When IrErP (Pnma) is calculated with PBEsol, the formation energy is -1.2 eV per atom.
We ran r2SCAN+U+rVV10 on GaFe3Li4O8 (P-4m2) and found that its bulk modulus is 145 GPa.
When GaNi2Ba2 (R-3m) is calculated with vdW-DF-cx, the density is 5.42 g/cm³, the energy above competing phases is 2 meV/atom and the states at Fermi level is 0.95 per eV per atom.
We ran r2SCAN+rVV10 on InCoZr (P-62m) and found that its mean surface energy of the equilibrium shape is 1.89 J/m², its share of the equilibrium shape on its main form of face is 37 %, its flatness of the equilibrium shape is 1.03, its elongation of the equilibrium shape is 1, its sphericity of the equilibrium shape is 0.97 and its formation energy of a 5 nm particle is -0.062 eV per atom.
We ran r2SCAN on LiMg15 (P-6m2) and found that its shear modulus is 23 GPa and its Young's modulus is 57 GPa.
We ran HSE06+D3 on Mg3TeO6 (R-3) and found that its magnetic moment is 0.0 μB per atom.
We ran r2SCAN on VZrCrTe4 (Cm) and found that its volume is 27 Å³ per atom.
We ran LDA on LaPdIn2 (Cmcm) (elements: metals) and found that its energy of the cheapest swap of two unlike atoms is 0.68 eV.
We ran r2SCAN+D4 on LiH2SeI (P2_1) and found that its density is 3.00 g/cm³ and its energy above competing phases is 7 meV/atom.
When DyRu2Si2 (I4/mmm) is calculated with r2SCAN, the volume is 16 Å³ per atom. In the lab, it shows a volume of 16.04 Å³/atom (diffraction).
When Zr4CO (Pnc2) is calculated with r2SCAN, the bulk modulus is 161 GPa.
When CsSH (I4/m) is calculated with HSE06, the theoretical least direct gap is 4.56 eV and the theoretical band gap with spin-orbit coupling is 4.56 eV.
We ran r2SCAN on a (110)-oriented WGe2 surface (I4/mmm) (slab: large) and found that its adsorption energy of CO by r2SCAN is -2.261 eV.
When D022 Al3V (I4/mmm) is calculated with r2SCAN, the density is 3.79 g/cm³, the energy above competing phases is -108 meV/atom, the cohesive energy is 4.20 eV/atom and the states at Fermi level is 0.17 per eV per atom.
When BiGaB2O6 (C2) is calculated with HSE06, the theoretical least direct gap is 5.88 eV, the theoretical band gap with spin-orbit coupling is 5.23 eV, the density is 4.51 g/cm³ and the energy above competing phases is 2 meV/atom.
We ran PBEsol on PtLaGe (I4_1md) and found that its magnetic moment is 0.0 μB per atom.